| crystal | space group | system | lab value | functional | remark | result |
|---|---|---|---|---|---|---|
| ordered NbS₀.₅Se₁.₅ | P3m1, No. 156 | - | - | PBE+D3(BJ) | - | energy of formation -0.9 eV/atom |
| GaAl₂P₂Sb | P3m1, No. 156 | - | - | PBEsol+D3(BJ) | - | volume 23 Å³/atom |
| ordered MgZr₀.₅Ti₀.₅O₃ | P4/mmm, No. 123 | - | - | rigid-ion Morse (force field) | without LO-TO splitting | top optical phonon 1073 cm-1 |
| ordered W₀.₅Mo₀.₅Se₁.₂₅Te₀.₇₅ | P3m1, No. 156 | [112̄0]–[11̄00] shear strain: +3.6% | - | PBE+D3(BJ) | doubtful: the gap is so narrow that the bands may be inverted | hole mass (harmonic mean over directions) 1.171 m_e |
| rhombohedral elemental antimony | R3̄m, No. 166 | - | volume = 29.96 Å³/atom (4 K, diffraction) | DFT-PBE | - | volume 32 Å³/atom |
| SnSi₂O₆ | C222, No. 21 | under 3 GPa pressure | - | DFT-PBEsol | - | lattice constant a 5.189 Å; lattice constant b 9.312 Å; lattice constant c 5.834 Å; density 3.191 g/cm³; mean distance to the nearest neighbour 1.645 Å; mean distance from the Sn site to its 4 nearest neighbours 1.921 Å |
| ordered Hf₀.₅Ti₀.₅N | P4/mmm, No. 123 | - | - | MACE-MPA-0 (machine-learned potential) | - | shear modulus (Hill average) 137.3 GPa; Young's modulus (Hill average) 351.7 GPa; elastic constant C11 452.9 GPa; elastic constant C12 208.3 GPa; elastic constant C13 141.6 GPa; elastic constant C33 518.1 GPa |
| CsCrP2Se7 | C2 | - | - | PBEsol+U | - | net moment 0.3 μB/atom |
| Pb₂GeSe₃ | P3m1, No. 156 | P3m1 configuration, 17% heteroatomic pairs | - | HSEsol | doubtful: the cells may differ in a second way, such as a distortion that only some of them made, so their differences needn't come from the stated change | theoretical band gap 0.3 eV |
| NiAuAl | I4̄m2, No. 119 | - | - | MACE-MPA-0 (machine-learned potential) | without LO-TO splitting | top optical phonon 239 cm-1 |
| Ba₂ZrPbO₆ | P4/mmm, No. 123 | - | - | DFT-PBEsol | - | lattice constant a 4.242 Å; lattice constant c 8.440 Å; density 7.316 g/cm³; mean distance to the nearest neighbour 2.275 Å; shortest distance from O to its first shell of neighbours 2.061 Å; longest distance from O to its first shell of neighbours 2.159 Å |
| wurtzite mercury(II) telluride | - | - | HgTe (F-43m): Poisson's ratio = 0.35 (290 K, Hill average from single-crystal stiffnesses), longitudinal speed of sound = 2.76 km/s (298 K), Debye temperature = 138 K | DFT-PBEsol | doubtful | elastic constant C44 11.12 GPa; Poisson's ratio (Hill average) 0.359; longitudinal speed of sound in a polycrystal 2.732 km/s; transverse speed of sound in a polycrystal 1.281 km/s; elastic Debye temperature 131.7 K |
| PbHgTe₂ | R3̄m, No. 166 | - | - | DFT (r2SCAN) | - | volume 31 Å³/atom |
| SnCSe4 | C2/m | - | - | hybrid DFT (HSE06) | - | theoretical band gap 0.0 eV |
| ScSbSe2Te | R3m | +0.75% uniaxial strain along [1-100] | - | PBE+D3(BJ) | doubtful | mean electron mass 0.56 m_e |
| demicheleite-(Br) (bismuth thiobromide) | - | - | - | PBE+D3(BJ) | - | longest distance from Bi to its first shell of neighbours 3.044 Å |
| InGaAlP₃ | Cm, No. 8 | - | - | PBE0@PBE | - | theoretical band gap 2.9 eV |
| Ni4In7Sb | R3m | -1.2% biaxial strain in the (0001) plane | - | DFT-PBE | - | strain normal to the (0001) plane 1.198 % |
| YVS6 | - | sheet, +2.4% biaxial strain in its plane | - | DFT-PBEsol | doubtful | energy relative to the unstrained cell 5.956 meV/atom; mean in-plane stress, positive in tension 2.073 N/m |
| Sb2S3 | - | sheet | - | DFT-PBE | - | ionization energy 6.1 eV |
| PbSnHgS₃ | I4mm, No. 107 | - | - | DFT-PBE | - | density of states within about 0.2 eV of the Fermi level 0.124 states/eV per atom |
| ordered Ba₀.₅Sr₀.₅Zr₀.₅Ti₀.₅O₃ | Pmmm, No. 47 | -2.4% strain applied along the [010] axis | - | DFT-PBE | - | mean electron mass 0.60 m_e |
| ordered WS₀.₂₅Se₁.₇₅ | P3m1, No. 156 | -2% strain applied along the [112̄0] axis | - | GFN1-xTB (tight binding) | - | volume 18 Å³/atom |
| ordered In₀.₅Al₁.₅O₃ | R3, No. 146 | (0001) in-plane biaxial strain of +2%, no out-of-plane cell relaxation | - | MACE-MPA-0 (machine-learned potential) | - | energy relative to the unstrained cell 12.29 meV/atom; mean in-plane stress, positive in tension 9.681 GPa |
| HfTaSi2 | P4/mmm | - | - | MACE-MPA-0 (machine-learned potential) | without LO-TO splitting | top optical phonon 332 cm-1 |
| ordered In₀.₅Ga₀.₅AlO₃ | R3, No. 146 | - | - | revPBE+D3(BJ) | - | volume 10 Å³/atom |
| Ru2NbVN4 | Cm | +2.4% biaxial strain in the (001) plane, other dimensions held | - | DFT-PBE | - | density of states within about 0.2 eV of the Fermi level 0.571 states/eV per atom; energy relative to the unstrained cell 21.28 meV/atom; mean in-plane stress, positive in tension 13.07 GPa |
| ordered Hg₀.₅Mg₀.₅S₀.₇₅Se₀.₂₅ | P3m1, No. 156 | - | - | AM05 | - | theoretical band gap 0.5 eV |
| Ba2PbO4 | I4/mmm | on the lattice of Ba2HfO4 | - | DFT-PBEsol | - | static permittivity 20 |
| SnHgSeTe | P4/mmm, No. 123 | - | - | LAK | - | theoretical band gap 0.0 eV |
| Cs₂VF₅ | Cmcm, No. 63 | - | - | PBE+U | - | largest spin moment on one atom 1.890 μB |
| Ti₂CO₂ | I4̄m2, No. 119 | under 2 GPa pressure | - | DFT-PBE | - | volume 13 Å³/atom |